First-principles data

Calculations on PtMnS4 in P2/m with rVV10 (remark: not the ground state) yield a shear modulus (Hill average) of 26.20 GPa, a Young's modulus (Hill average) of 65.41 GPa, a largest spin moment on one atom of 2.857 μB and a Poisson's ratio (Hill average) of 0.248.
Calculations on Mg2ZnO3 (magnesium zinc oxide) in I4/mmm (4 GPa) with HSE03 yield a calculated smallest direct gap of 5.124 eV.
With optB88-vdW, we obtain for InGa5P5Sb in P3m1 (ε_biax = -1.2% in the (0001) plane) a volume of 23.1 Å³ per atom.
With r2SCAN, we obtain for Na2LaScTe4 (sodium lanthanum scandium telluride) in P2/m a mean electronic relative permittivity of 7.016 and a long-wavelength refractive index (mean over directions) of 2.649.
With r2SCAN, we obtain for Rb2KTeH in P4/mmm (+2% uniaxial deformation along [100]) (remark: without LO-TO splitting) a highest zone-center phonon of 708 cm⁻¹.
Calculations on MgZnSe2 (magnesium zinc selenide) in P-4m2 (ε_biax = +2.25% in the (001) plane) with WC yield a calculated band gap of 1.52 eV.
Calculations on silicon(IV) oxide in C2 with r2SCAN (remark: without LO-TO splitting) yield a highest zone-center phonon of 1206 cm⁻¹. Measurements on SiO2 (rutile (stishovite), P42/mnm) find a highest zone-centre phonon of 967 cm⁻¹ (Raman scattering).
With PBEsol, we obtain for KScTe2 (potassium scandium telluride) in R-3m (remark: without LO-TO splitting) a highest zone-center phonon of 238 cm⁻¹.
Calculations on Pt3TeSSe4 in P3m1 ((0001)-plane biaxial strain: +2%, cell clamped out of plane) with LDA yield a density of states within about 0.2 eV of the Fermi level of 0.293 states/eV per atom.
With r2SCAN, we obtain for Ba3ZnO4 (barium zinc oxide) in Cmmm a volume of 19.3 Å³ per atom.
Calculations on Hf3S3SeTe2 in P31m with rVV10 (remark: without LO-TO splitting) yield a highest zone-center phonon of 276 cm⁻¹.
With PBEsol on HSE06 bands+SOC, we obtain for LiScC (lithium scandium carbide) in F-43m an electron mobility at 300 K (mean over directions) of 266.2 cm²/(V s), an electron mobility at 300 K (along the stress) of 266.2 cm²/(V s), an electron mobility at 300 K (across the stress, on average) of 266.2 cm²/(V s), a hole mobility at 300 K (mean over directions) of 48.08 cm²/(V s), a hole mobility at 300 K (along the stress) of 48.08 cm²/(V s) and a hole mobility at 300 K (across the stress, on average) of 48.08 cm²/(V s).
With r2SCAN, we obtain for intermetallic Ta3Ru in Pm-3n a phonon-limited resistivity at 300 K of 22.9 μΩ cm.
Calculations on intermetallic Co2NiAl in P4/mmm with revTPSS yield a magnetic moment of 0.74 μB per atom.
Calculations on intermetallic TaMo2 in P4/nmm with r2SCAN yield a phonon-limited resistivity at 300 K of 5.2 μΩ cm.
Calculations on LuZr3N4 (lutetium zirconium nitride) in Pm-3m with r2SCAN yield a Poisson's ratio (Hill average) of 0.219, a longitudinal speed of sound in a polycrystal of 7.446 km/s, a transverse speed of sound in a polycrystal of 4.467 km/s and an elastic Debye temperature of 637.1 K.